Computed values

SevenNet-0 (machine-learned potential) gives Al3Sb2As (P3m1) a volume of 27.8 Å³/atom.

PET-OMat-S (machine-learned potential) predicts that Mo3Ru3Al5 (Cm) (+2.4% biaxial strain in the (001) plane) has a volume of 15.2 Å³/atom.

r²SCAN predicts that TaNbIr2 (P4/mmm) (+1.6% biaxial strain in the (001) plane) has a volume of 16.2 Å³/atom.

GFN1-xTB (tight binding) predicts that altaite (PbTe) (at 1.5 GPa) has a volume of 29.8 Å³/atom. When PbTe (Fm-3m) at ambient pressure is measured, the volume is 33.90 Å³/atom (diffraction).

GGA-PBE predicts that InGa3As2Sb2 (Pm) has a volume of 28.5 Å³/atom.

r²SCAN predicts that SnSiO4 (P2) (-1% uniaxial strain along [010]) has a volume of 13.9 Å³/atom.

PET-OMat-S+D3(BJ) (machine-learned potential) predicts that BaCl2 (Pnma) has a volume of 29.5 Å³/atom. When it is measured, the volume is 29.24 Å³/atom (diffraction).

GGA-PBE gives VHfTaC3 (P3m1) (+1.5% biaxial strain in the (0001) plane) a volume of 11.1 Å³/atom.